compound; space group; case; method; remark; result; measured
orthorhombic SrCu2O3; Cmmm; +1.5% axial strain in the [001] direction; PBEsol+DMFT; -; "maximum dynamically screened moment of a d shell in the paramagnetic state 0.795 μ_B; maximum short-time (τ = 0) d-shell moment 0.921 μ_B"; -
ZrTa6C7; C2/m; -; PET-MAD-S 1.6 (machine-learned potential); -; mean atomic volume 11 Å3/atom; -
cubic copper(II) aluminate; Fd-3m; -0.5% axial strain in the [001] direction; MVS; -; theoretical electronic band gap 0.0 eV; -
rhombohedral SnAu; R-3m; -; OFR2; -; mean atomic volume 22 Å3/atom; SnAu (P63/mmc): volume 22.35 Å³/atom (diffraction)
N-niobia; -; -1% equibiaxial strain in (001); DFT-HSE06; -; lattice strain perpendicular to the (001) planes 0.470 %; -
tetragonal HfPd; P4/nmm; +1.5% equibiaxial strain in (110); r2SCAN+rVV10; -; density of electronic states g(E) within roughly 0.2 eV on either side of the Fermi level 0.817 states/eV per atom; -
rhombohedral Ti2ZnN; R-3m; +1.6% axial strain in the [1-100] direction; PET-MAD-S 1.6 (machine-learned potential); -; mean atomic volume 13 Å3/atom; -
orthorhombic In7AlSb8; Amm2; -; DFT-PBEsol; -; mean atomic volume 34 Å3/atom; -
trigonal PbSn2S3; P-3m1; under uniaxial strain of -2.25% in the [1-100] direction, other dimensions fixed; DFT-r2SCAN; -; "mean nearest-neighbour distance 2.876 Å; shortest S–neighbor distance in the first coordination shell 2.862 Å; first-shell S bond distance (max.) 2.969 Å"; -
monoclinic Pt3Si; C2/m; -1.5% equibiaxial strain in (001); DFT-PBEsol; -; theoretical electronic band gap 0.0 eV; -
tetragonal Sr2PdH4; I4/mmm; -; PET-MAD-S 1.6 (machine-learned potential); -; "elastic stiffness c44 12.96 GPa; Voigt-Reuss-Hill Poisson ratio ν_VRH 0.263; aggregate compressional wave velocity V_P 3.809 km s⁻¹; speed of sound (shear waves, polycrystal) 2.161 km s⁻¹; Debye temperature Θ_D from the average sound velocity 291.2 K"; -
monoclinic MgCd2Zn2O5; C2; -; DFT-PBEsol; -; mean atomic volume 13 Å3/atom; -
NiAg6; I4/mmm; -; EAM (force field); -; K_0 108 GPa; -
rhombohedral tantalum(IV) selenide; R-3m; -; r2SCAN+D3(BJ); -; K_0 43 GPa; TaSe2 (phase not stated): bulk modulus 44 GPa
rhombohedral FePd4Si2; R-3m; constrained to the FeRh4Si2 lattice; BLYP; -; magnetization M 0.4 μB per atom; -
V2W2C3; C2/m; -; DFT-r2SCAN; -; formation energy -0.3 eV atom⁻¹; -
TaPt6Sn; P4/mmm; -1.5% biaxial strain in the (001) plane; DFT-r2SCAN; -; "lattice parameter along the a axis 3.933 Å; c 8.186 Å; theoretical density 19.28 g/cc; mean nearest-neighbour distance 2.767 Å; shortest Sn–neighbor distance in the first coordination shell 2.781 Å; first-shell Sn bond distance (max.) 2.916 Å"; -
orthorhombic BaPbSn2O6; Amm2; -; DFT-r2SCAN; doubtful; c 8.208 Å; -
orthorhombic Hf3ZrO8; Amm2; biaxially strained by +3% in the (001) plane, cell otherwise fixed; DFT-r2SCAN; -; "mean nearest-neighbour distance 2.089 Å; shortest Zr–neighbor distance in the first coordination shell 2.096 Å; first-shell Zr bond distance (max.) 2.098 Å"; -
trigonal Gd2CN2O2; P-3m1; -0.75% equibiaxial strain in (0001); DFT-PBEsol; -; lattice strain perpendicular to the (0001) planes 0.587 %; -
orthorhombic NbNi; Pmma; +1.2% axial strain in the [001] direction; DFT-r2SCAN; -; "first-shell Ni bond distance (max.) 2.889 Å; average lateral strain -0.395 %"; -
orthorhombic PbSnTe2; Pmmm; -; DFT-r2SCAN; -; mean atomic volume 34 Å3/atom; -
rhombohedral Sr2La2ZnW2O12; R-3m; -; DFT-r2SCAN; -; "theoretical density 7.388 g/cc; mean nearest-neighbour distance 2.070 Å; lattice parameter along the a axis 5.596 Å; c 26.81 Å; avg. NN distance at the Zn site (6 neighbors) 2.035 Å"; -
tetragonal BaSiN2; I-42d; -; DFT-PBEsol; -; "elastic stiffness c13 114.4 GPa; elastic stiffness c33 151.7 GPa; elastic stiffness c44 40.73 GPa; Voigt-Reuss-Hill Poisson ratio ν_VRH 0.354; aggregate compressional wave velocity V_P 5.951 km s⁻¹; speed of sound (shear waves, polycrystal) 2.825 km s⁻¹"; -